Experiment gives unstrained ThCr2B6 (Immm) a volume of 9.67 Å³/atom (diffraction). SevenNet-l3i5 (machine-learned potential) gives orthorhombic ThCr₂B₆ (space group Immm, no. 71) (uniaxially strained by -3% along [001]) a mean atomic volume of 9 Å3/atom.
PBEsol predicts that orthorhombic TiW₆ (space group Fmmm, no. 69) (+2.4% (001) biaxial strain) has a mean atomic volume of 16 Å3/atom.
PBEsol+D3 gives elpasolite Rb2NaAlF6 (space group Fm-3m) a mean atomic volume of 14 Å3/atom.
r2SCAN gives rhombohedral BiTiO₃ (space group R3̄c, no. 167) a mean atomic volume of 12 Å3/atom.
MACE-MPA-0+D3(BJ) (machine-learned potential) predicts that rhombohedral ordered ZnSn₀.₅Si₀.₅O₃ (space group R3, no. 146) has a mean atomic volume of 10 Å3/atom.
PET-MAD-S 1.6 (machine-learned potential) gives trigonal InScAlN₃ (space group P3m1, no. 156) a mean atomic volume of 11 Å3/atom.
PBE predicts that CuSbOS (space group R3m) (at 4 GPa) has a mean atomic volume of 17 Å3/atom.
Experimentally, GdAu (Pm-3m) at ambient pressure has a volume of 23.35 Å³/atom (diffraction). PBE gives CsCl-type GdAu (under 4 GPa) a mean atomic volume of 23 Å3/atom.
PET-OMAD-S (machine-learned potential) predicts that rhombohedral ordered In₀.₅Al₀.₅As₀.₅Sb₀.₅ (space group R3m, no. 160) has a mean atomic volume of 29 Å3/atom.
PET-OMat-S (machine-learned potential) gives Fe4Co (space group Fmmm) a mean atomic volume of 11 Å3/atom.
Measurements on Si (Fd-3m) find a volume of 20.02 Å³/atom (300 K, diffraction). MACE-MPA-0 (machine-learned potential) predicts that hexagonal diamond Si (space group P63/mmc) has a mean atomic volume of 21 Å3/atom.
LDA gives tetragonal Y₆AlC₂Pb (space group P4/mmm, no. 123) a mean atomic volume of 22 Å3/atom.
Experiment gives Sr2RuO4 (I4/mmm) a volume of 13.56 Å³/atom (diffraction). SevenNet-0 (machine-learned potential) gives K2NiF4-type Sr₂RuO₄ a mean atomic volume of 14 Å3/atom.
Experiment gives Te (P3221) a volume of 33.94 Å³/atom (diffraction). WC gives trigonal Te (space group P3₂21, no. 154) a mean atomic volume of 32 Å3/atom.
PBE predicts that orthorhombic RuCoNi₂Si₈ (space group Cmmm, no. 65) (+2.25% (001) biaxial strain) has a mean atomic volume of 14 Å3/atom.
non-SCC DFTB+LJ (tight binding) predicts that cubic SiC₇ (space group P4̄3m, no. 215) (+1% (001) biaxial strain) has a mean atomic volume of 7 Å3/atom.